According to r2SCAN+D3(BJ), Br5ClI2Pt2 (space group No. 8) has a formation energy of -0.52 eV per atom.

At the optB88-vdW level, AuKSe2 (space group No. 127) shows a volume of 27.5 Å³ per atom. In experiments on it, the volume is 27.16 Å³/atom (diffraction).

At the SevenNet-0 (machine-learned potential) level, Ag3Ca2La (space group No. 123) (remark: without LO-TO splitting) shows a highest zone-center phonon frequency of 154 cm⁻¹.

According to r²SCAN, strontium metavanadate (space group No. 12) has a static dielectric constant of 21.9.

At the HSE06 level, FeRh2Ta (space group No. 123) (at the lattice parameters of TaRuRh2) shows a calculated band gap of 0.00 eV.

At the HSE06 level, AlAuSr2 (space group No. 160) (remark: doubtful: it includes the strain energy of another functional's geometry) shows a formation energy of -0.46 eV per atom.

According to PET-OMAD-S (machine-learned potential), Ir3Ru (space group No. 221) has an energy relative to the I4/mmm structure of -0.41 meV/atom.

According to HSE06, Pb5S2Se3 (space group No. 139) has a calculated smallest direct gap of 0.779 eV and a hole mass (harmonic mean over directions) of 0.140 m_e.

At the r²SCAN level, F8MgY2 (space group No. 12) ([010] axis strained uniaxially by +3%) shows a lattice constant a of 9.405 Å, a lattice constant b of 7.225 Å, a lattice constant c of 4.511 Å, a density of 4.068 g/cm³, a mean distance to the nearest neighbour of 2.049 Å and a shortest distance from Mg to its first shell of neighbours of 1.892 Å.

At the MACE-MPA-0 (machine-learned potential) level, NbSnZr (space group No. 139) (biaxially strained by +3% in the (110) plane) shows an energy relative to the unstrained cell of 37.18 meV/atom and a mean in-plane stress, positive in tension of 8.661 GPa.

According to HSE06, MgCd2ZnO4 (space group Pm) has a mean distance from O to its 4 nearest neighbours of 2.089 Å.

According to vdW-DF, AlAs5GaIn3 (space group No. 160) (remark: doubtful: it includes the strain energy of another functional's geometry) has a formation energy of -0.28 eV per atom.